DFT results

At the DFT-PBEsol level, hexagonal NbTiN₂ in P-6m2 shows a density ρ of 6.938 g/cm³, a mean nearest-neighbour (NN) spacing of 2.164 angstrom, an a of 2.907 angstrom, a lattice constant c of 5.521 angstrom and an avg. NN distance at the Nb site (6 neighbors) of 2.190 angstrom.
According to PBE+D3(BJ), hexagonal HfSTe in P6₃mc has a density ρ of 7.440 g/cm³, a mean nearest-neighbour (NN) spacing of 2.662 angstrom, an a of 3.668 angstrom, a lattice constant c of 12.95 angstrom and an avg. NN distance at the Hf site (6 neighbors) of 2.724 angstrom.
At the DFT-PBEsol level, Hf3Fe6Sn2C in P-3m1 shows a density ρ of 11.65 g/cm³, a mean nearest-neighbour (NN) spacing of 2.407 angstrom, an a of 4.258 angstrom, a lattice constant c of 10.17 angstrom and a mean first-shell distance at the Hf site of 2.759 angstrom.
At the DFT-PBE level, trigonal ZnCd₂S₃ in P3m1 shows a density ρ of 4.444 g/cm³, a mean nearest-neighbour (NN) spacing of 2.460 angstrom, an a of 4.071 angstrom, a lattice constant c of 10.06 angstrom and an avg. NN distance at the S site (4 neighbors) of 2.503 angstrom.
At the DFT-PBE level, orthorhombic Pb₂Cs₂Br₃I₃ in Pmm2 shows a density ρ of 4.496 g/cm³, a mean nearest-neighbour (NN) spacing of 3.246 angstrom, an a of 6.211 angstrom, a b-axis lattice constant of 8.737 angstrom, a lattice constant c of 8.852 angstrom and an avg. NN distance at the Br site (2 neighbors) of 3.046 angstrom.
According to DFT-PBE, orthorhombic ordered Nb₀.₂₅Ta₀.₇₅Al in Pmmm has a density ρ of 9.187 g/cm³, a mean nearest-neighbour (NN) spacing of 2.827 angstrom, an a of 3.779 angstrom, a b-axis lattice constant of 4.207 angstrom, a lattice constant c of 8.456 angstrom and an avg. NN distance at the Al site (4 neighbors) of 2.827 angstrom.
According to DFT-PBE, Cu has a density ρ of 8.805 g/cm³, a mean nearest-neighbour (NN) spacing of 2.569 angstrom, an a of 3.633 angstrom and an avg. NN distance at the Cu site (12 neighbors) of 2.569 angstrom. Experimentally, it has a density of 8960 kg/m³ (at STP) and a = 3.615 Å (polycrystal, electropolished, commercial-purity copper M1, X-ray diffraction).
At the DFT (LDA) level, rhombohedral AlLaO₃ in R-3 shows a density ρ of 5.915 g/cm³, a mean nearest-neighbour (NN) spacing of 1.982 angstrom, an a of 5.258 angstrom, a lattice constant c of 15.05 angstrom and an avg. NN distance at the La site (6 neighbors) of 2.426 angstrom. As measured, AlLaO3 (perovskite, R-3c) has a density of 6.532 g/cm³ (from unit-cell volume).
According to DFT-PBEsol, orthorhombic ordered AlSb₀.₇₅P₀.₂₅ in Amm2 (Imm2 order) has a density ρ of 3.891 g/cm³, a mean nearest-neighbour (NN) spacing of 2.528 angstrom, an a of 4.232 angstrom, a b-axis lattice constant of 8.481 angstrom and a lattice constant c of 11.99 angstrom.
According to DFT-PBEsol, CaSeO4 in F-43m has a density ρ of 3.023 g/cm³, a mean nearest-neighbour (NN) spacing of 1.882 angstrom, an a of 7.381 angstrom and an avg. NN distance at the Ca site (12 neighbors) of 3.052 angstrom. As measured, CaSeO4 (tetragonal, I41/a) has a density of 3.93 g/cm³.
According to rev-vdW-DF2, hexagonal ScInAsI in P-6m2 has a density ρ of 4.668 g/cm³, a mean nearest-neighbour (NN) spacing of 2.755 angstrom, an a of 4.005 angstrom, a lattice constant c of 18.52 angstrom and an avg. NN distance at the Sc site (3 neighbors) of 2.633 angstrom.
At the DFT-PBEsol level, trigonal S in P3₁21 shows a density ρ of 2.150 g/cm³, a mean nearest-neighbour (NN) spacing of 2.074 angstrom, an a of 4.417 angstrom, a lattice constant c of 4.398 angstrom and an avg. NN distance at the S site (2 neighbors) of 2.074 angstrom. Experimentally, S (α (orthorhombic), Fddd) has a density of 2.086 g/cm³ (298 K).
At the DFT-PBE level, trigonal Al₅GaSb₆ in P3m1 shows a density ρ of 4.284 g/cm³, a mean nearest-neighbour (NN) spacing of 2.696 angstrom, an a of 4.406 angstrom, a lattice constant c of 21.56 angstrom and an avg. NN distance at the Sb site (4 neighbors) of 2.697 angstrom.
At the r2SCAN+D3(BJ) level, P-AuBr shows a density ρ of 8.364 g/cm³, an a of 4.196 angstrom and a lattice constant c of 12.49 angstrom. Experiment gives it a = 4.296, c = 12.146 Å (diffraction). Experiment gives AuBr (phase not stated) a density of 7.9 g/cm³.
At the DFT-PBEsol level, α-PbO2-type GeO₂ shows a density ρ of 6.271 g/cm³, a mean nearest-neighbour (NN) spacing of 1.875 angstrom, an a of 4.326 angstrom, a b-axis lattice constant of 5.346 angstrom, a lattice constant c of 4.792 angstrom and an avg. NN distance at the Ge site (6 neighbors) of 1.902 angstrom. Experimentally, GeO2 (amorphous) has a density of 3600 kg/m³.
At the DFT-r2SCAN level, BaSrZrTiO6 in F-43m (+1% biaxial strain in the (001) plane) shows a density ρ of 5.607 g/cm³, a mean nearest-neighbour (NN) spacing of 2.170 angstrom, a shortest center-to-vertex distance in the O coordination polyhedron of 1.959 angstrom, a maximum distance from O to its first-shell neighbors of 2.110 angstrom and an out-of-plane strain normal to (001) of -0.568 %.
At the PBE+D3(BJ) level, W2SSe3 in P3m1 shows a density ρ of 9.171 g/cm³, a mean nearest-neighbour (NN) spacing of 2.494 angstrom, an a of 3.248 angstrom, a lattice constant c of 12.62 angstrom and an avg. NN distance at the W site (6 neighbors) of 2.504 angstrom.
According to DFT-PBE, hexagonal ordered Ta₀.₅Nb₀.₅C in P-6m2 (P-6m2 order with 62% unlike pairs) has a density ρ of 10.67 g/cm³, a mean nearest-neighbour (NN) spacing of 2.272 angstrom, an a of 6.106 angstrom and a lattice constant c of 5.746 angstrom.
According to DFT-PBEsol, tetragonal Ni₂Mn in I4/mmm (remark: not the ground state) has a density ρ of 9.259 g/cm³, a mean nearest-neighbour (NN) spacing of 2.426 angstrom, an a of 2.426 angstrom, a lattice constant c of 10.51 angstrom and an avg. NN distance at the Mn site (12 neighbors) of 2.427 angstrom.
According to DFT-PBEsol, orthorhombic Hg₃ZnS₃Te in Pmm2 has a density ρ of 8.758 g/cm³, a mean nearest-neighbour (NN) spacing of 2.655 angstrom, an a of 3.803 angstrom, a b-axis lattice constant of 5.602 angstrom, a lattice constant c of 7.930 angstrom and an avg. NN distance at the Zn site (6 neighbors) of 2.682 angstrom.
At the DFT-PBEsol level, cubic Fe₄DyLu in F-43m (+2.4% biaxial strain in the (001) plane) shows a density ρ of 10.49 g/cm³, a mean nearest-neighbour (NN) spacing of 2.612 angstrom, a shortest center-to-vertex distance in the Dy coordination polyhedron of 2.867 angstrom, a maximum distance from Dy to its first-shell neighbors of 3.068 angstrom and an out-of-plane strain normal to (001) of -2.522 %.
According to PBE+D3(BJ), tetragonal Na₂K₂OBr₂ in I4/mmm has a density ρ of 2.576 g/cm³, a mean nearest-neighbour (NN) spacing of 2.484 angstrom, an a of 5.177 angstrom, a lattice constant c of 14.43 angstrom and an avg. NN distance at the K site (2 neighbors) of 2.588 angstrom.
According to DFT-PBE, trigonal ordered Mg₀.₅Zn₀.₅Se in P3m1 has a density ρ of 4.070 g/cm³, a mean nearest-neighbour (NN) spacing of 2.523 angstrom, an a of 4.143 angstrom, a lattice constant c of 20.39 angstrom and an avg. NN distance at the Se site (4 neighbors) of 2.541 angstrom.
At the DFT-r2SCAN level, cubic Zn₃Sb₂ in Pn-3m shows a density ρ of 5.896 g/cm³, a mean nearest-neighbour (NN) spacing of 2.719 angstrom, an a of 6.280 angstrom and an avg. NN distance at the Sb site (6 neighbors) of 2.719 angstrom. When Zn3Sb2 (orthorhombic) is measured, the density is 6.33 g/cm³.